Calculated properties

compound; symmetry; system; theory; remark; result; observed
PdCuAuSn; F-43m; 5 GPa; PBEsol; -; "a 6.295 Å; ρ 12.93 g/cm^3; mean nearest-neighbor separation 2.726 Å"; -
Ba2ZrTaO6; P4/mmm; -; PBEsol; -; density of states within about 0.2 eV of the Fermi energy 0.211 states/eV per atom; -
MgZnO2; P3m1; -; PBE; -; "ρ 4.118 g/cm^3; mean nearest-neighbor separation 1.996 Å; a 3.300 Å; lattice parameter c 5.204 Å; minimum Zn–neighbor distance d_min 2.005 Å"; -
TaNbPt6; P4/mmm; -; PET-OMat-S (machine-learned potential); -; V/N 16.0 A^3/atom; -
CrBr3; -; free-standing 2D crystal; SCAN; -; VBM depth below vacuum 7.03 eV; -
Pb2ZrSnO6; Fm-3m; -; SevenNet-0 (machine-learned potential); -; lowest Γ-point phonon frequency excluding acoustic modes (imaginary reported as negative) -161.7 cm-1; -
K2PbCuCl6; Fm-3m; at 1 GPa; r2SCAN; -; "a 10.23 Å; ρ 3.487 g/cm^3; mean nearest-neighbor separation 2.675 Å; shortest bond length from Cu to its first coordination sphere 2.399 Å; longest Cu–neighbour distance in the first coordination sphere 2.399 Å; ΔV/V_0 -2.757 %"; -
InAlP2; P-4m2; under biaxial strain of +0.5% in the (001) plane; GW (G0W0 from PBE); -; calculated smallest direct gap 2.261 eV; Al0.5In0.5P (alloy, F-43m): smallest direct gap = 2.61 eV (film, 6e+17 carriers per cm³, p-type cladding layer in laser structure, photoreflectance)
Mn3Co2O5; R-3m; under biaxial strain of -2.25% in the (11-20) plane, other dimensions fixed; CHGNet 0.3.0 (machine-learned potential); -; "E_strain 8.463 meV per atom; average in-plane stress (tensile positive) -5.599 GPa"; -
WMoGeSi3; P4mm; under biaxial strain of +3.6% in the (001) plane, other dimensions fixed; LDA; -; "density of states within about 0.4 eV of the Fermi energy 0.146 states/eV per atom; E_strain 54.13 meV per atom; average in-plane stress (tensile positive) 16.38 GPa"; -
Sc3InAlN5; R3m; under biaxial strain of +3% in the (0001) plane; PET-OMat-S+D3(BJ) (machine-learned potential); -; V/N 11.4 A^3/atom; -
LuPb2AsO6; P4/mmm; 20 GPa; HSE06; -; calculated E_g 1.26 eV; -
VO2(B); C2/m; 3 GPa; CHGNet 0.3.0 (machine-learned potential); -; V/N 11.8 A^3/atom; VO2 (C2/m) at ambient pressure: volume = 11.42 Å³/atom (diffraction)
rock-salt PbTe; -; uniaxial [111] strain of +1.5%; CHGNet 0.3.0 (machine-learned potential); -; "E_strain 0.318 meV per atom; applied uniaxial stress (σ > 0 for tension) 0.192 GPa"; -
BaSrZr2O6; Cmcm; -0.8% biaxial strain in the (001) plane; r2SCAN; -; calculated E_g 3.94 eV; -
Sn4SSe7; C2; -; TPSS; -; calculated smallest direct gap 1.537 eV; -
InGaSb2; P3m1; under biaxial strain of -2% in the (0001) plane; SevenNet-0 (machine-learned potential); -; "E_strain 4.795 meV per atom; average in-plane stress (tensile positive) -1.198 GPa"; -
RuPtMn2; F-43m; at the lattice parameters of FePtMn2; PBEsol; doubtful; magnetic moment 1.02 Bohr magnetons per atom; -
SnGeP2; I-42d; -; PBEsol; -; V/N 21.6 A^3/atom; -
PbCdTe2; R3m; -; PBE; -; heat of formation -0.32 eV atom⁻¹; -
Si5Ge3; P-43m; +1.2% biaxial strain in the (111) plane; GFN1-xTB (tight binding); doubtful: the gap is so narrow that the bands may be inverted; orientationally averaged effective hole mass (harmonic average) 0.257 m0; -
Ge2BiSbTe5; Cm; under biaxial strain of +0.8% in the (001) plane; PBEsol; -; V/N 30.8 A^3/atom; -
GeSiCSn; R3m; -; SCAN; -; "density of states within about 0.2 eV of the Fermi energy 0.348 states/eV per atom; average band velocity magnitude at E_F 8.604 10⁵ m/s"; -
zinc-blende ScN; F-43m; -; HSE06; -; calculated smallest direct gap 3.660 eV; ScN (rock-salt, Fm-3m): smallest direct gap = 2.1 eV